Computed values

PbTiI$_{6}$ [P-31c] | r2SCAN+rVV10 | computed band gap: 1.11 eV
Ti$_{4}$Os$_{2}$O [Fd-3m] | DFT (r2SCAN) | computed band gap: 0.00 eV
CaSnTe$_{2}$ [P4/nmm] | hybrid DFT (HSE06) | computed band gap: 0.71 eV
CsAg$_{2}$VSe$_{3}$S [C2] | G0W0 with spin-orbit coupling | computed band gap: 1.64 eV
Lu$_{6}$PdCl$_{10}$ [P-1] | DFT (r2SCAN) | computed band gap: 0.80 eV
In$_{8}$Ga$_{7}$Al$_{16}$RhO$_{48}$ [P2] | hybrid DFT (HSE06) | computed band gap: 3.04 eV
Sb2Si2O7 [C2/m] | G0W0 with spin-orbit coupling | computed band gap: 4.12 eV
lithium metaborate (LiBO$_{2}$) [P3$_{1}$21] | hybrid DFT (HSE06) | computed band gap: 9.55 eV; vs experiment: LiBO2 (P21/c): optical gap 7.56 eV (vacuum-UV transmission cutoff)
Ba$_{4}$Sr$_{3}$O$_{2}$(O$_{2}$)$_{5}$ [I4/mmm] | hybrid DFT (HSE06) | computed band gap: 2.55 eV
BaInI$_{3}$ [Pnma] | hybrid DFT (HSE06) | computed band gap: 3.69 eV
SnV4O12 [C2] | hybrid DFT (HSE06) | computed band gap: 4.23 eV
BiW$_{2}$S$_{4}$Cl$_{3}$ [P312] | hybrid DFT (HSE06) | computed band gap: 1.88 eV
TiW$_{4}$ [I4/mmm] | DFT (r2SCAN) | computed band gap: 0.00 eV
ZnBeO$_{2}$ [Pna2$_{1}$] | hybrid DFT (HSE06) | computed band gap: 4.79 eV
Co$_{3}$Si [Fm-3m], no spin | DFT (r2SCAN) | computed band gap: 0.00 eV; vs experiment: Co3Si (phase not stated): band gap 0 eV (metallic, no gap)
K$_{3}$TlNbO$_{3}$F$_{3}$ [I4mm] | G0W0 with spin-orbit coupling | computed band gap: 3.63 eV
HfGe$_{4}$O$_{10}$ [Pbcn] | hybrid DFT (HSE06) | computed band gap: 4.99 eV
V$_{4}$P$_{3}$S [P6$_{3}$/mmc] | hybrid DFT (HSE06) | computed band gap: 0.00 eV
niobium trisulfide-I | DD-RSH-CAM with spin-orbit coupling | computed band gap: 1.10 eV; vs experiment: band gap 1.0 eV (photoconduction edge)
triclinic AgBe₆Au₁₁O₂₄ [P1̄, no. 2] | DD-r2SCANH with spin-orbit coupling | computed band gap: 2.39 eV
CdBe$_{4}$Te$_{5}$ [I-4m2] | r2SCAN+rVV10 | computed band gap: 2.10 eV
K$_{4}$Nb$_{20}$WO$_{55}$ [P4/m] | hybrid DFT (HSE06) | computed band gap: 2.64 eV
Ti2Mn3Co [P63/mmc] | DFT (r2SCAN) | computed band gap: 0.00 eV
AlMo$_{3}$Si$_{2}$ON$_{8}$H$_{3}$ [Cm] | r2SCAN+D4 | computed band gap: 1.54 eV
Sr$_{2}$CuAsTe [P6$_{3}$/mmc] | DFT (r2SCAN) | computed band gap: 0.73 eV
KBaScWO$_{6}$ [P4/nmm] | TASK | computed band gap: 3.25 eV
Ruddlesden–Popper SrDy$_{2}$Al$_{2}$O$_{7}$ | DFT (r2SCAN) (remark: 4f levels left out) | computed band gap: 4.54 eV
lutetium hafnate (Lu$_{2}$Hf$_{2}$O$_{7}$) [C2/m] | DD-r2SCANH with spin-orbit coupling | computed band gap: 7.06 eV
hexagonal molybdenum ditelluride | r2SCAN+D4 | computed band gap: 0.91 eV; vs experiment: band gap 0.88 eV (2H, 300 K, infrared measurement at ambient conditions)
(CO$_{2}$)$_{3}$(BCl$_{3}$) [P1] | r2SCAN+rVV10 | computed band gap: 5.23 eV
SbAsI$_{6}$ [R3] | hybrid DFT (HSE06) | computed band gap: 2.56 eV
TlCa$_{4}$Ti$_{2}$Ta$_{3}$O$_{16}$ [P2$_{1}$/c] | hybrid DFT (HSE06) | computed band gap: 3.07 eV